Q: What does PBE+U give for ZnMnO2 (Pna2_1)?
A: The mean atomic volume is 13.1 Å³ per atom.

Task: estimate the PBE result for CePt2B (P6_222).
Answer: mean atomic volume 17.3 Å³ per atom
As measured, it has a volume of 17.15 Å³/atom (diffraction).